DFT results

[DFT (r2SCAN)] tetragonal Ti2WSi2 in No. 127: phonon-limited resistivity at 300 K = 31.6 μΩ cm
[DFT (r2SCAN)] trigonal TaNb2MoP4 in No. 156: phonon-limited resistivity at 300 K = 28.8 μΩ cm
[DFT (r2SCAN)] monoclinic YMg2Si2 in No. 12: phonon-limited resistivity at 300 K = 19.4 μΩ cm
[DFT (r2SCAN)] Mg2La3Ag in P4/mmm: phonon-limited resistivity at 300 K = 73.2 μΩ cm
[DFT-PBEsol] monoclinic V2Al3 in No. 12: phonon-limited resistivity at 300 K = 18.3 μΩ cm
[DFT-PBEsol] α-calcium, -1.5% uniaxial deformation along [111]: phonon-limited resistivity at 300 K = 10.6 μΩ cm; vs experiment: unstrained Ca (Fm-3m): resistivity = 3.6 μΩ cm (298 K, conductivity)
[DFT (r2SCAN)] tetragonal CaCuO2 in No. 123, +0.8% (110) biaxial strain: phonon-limited resistivity at 300 K = 6.8 μΩ cm
[DFT-PBEsol] RuPtAl2 in P4/mmm: phonon-limited resistivity at 300 K = 3.3 μΩ cm
[DFT (r2SCAN)] zirconium carbosulfide MAX phase in No. 194, +3% (10-10) biaxial strain: phonon-limited resistivity at 300 K = 20.7 μΩ cm; vs experiment: unstrained Zr2CS (211 MAX phase, hexagonal, P63/mmc): resistivity = 176 μΩ cm (ceramic, 99.2% dense, 293.15 K, four-probe)
[DFT-PBEsol] cubic Li2AuSi in No. 216, in the Li2AuGe lattice: phonon-limited resistivity at 300 K = 13.2 μΩ cm
[DFT (r2SCAN)] trigonal MoIr2Si2 in No. 164: phonon-limited resistivity at 300 K = 25.9 μΩ cm
[DFT (r2SCAN)] NbTiGe in I4/mmm: phonon-limited resistivity at 300 K = 25.3 μΩ cm
[DFT-PBEsol] orthorhombic YZrB4 in No. 71: phonon-limited resistivity at 300 K = 8.8 μΩ cm
[DFT (r2SCAN)] tetragonal MoIr2Cu in No. 123: phonon-limited resistivity at 300 K = 15.1 μΩ cm
[DFT (r2SCAN)] monoclinic Ti2NbGeSi5 in No. 5: phonon-limited resistivity at 300 K = 14.2 μΩ cm
[DFT (r2SCAN)] B31 nickel monosilicide: phonon-limited resistivity at 300 K = 9.0 μΩ cm; vs experiment: resistivity = 20.2 μΩ cm (293 K)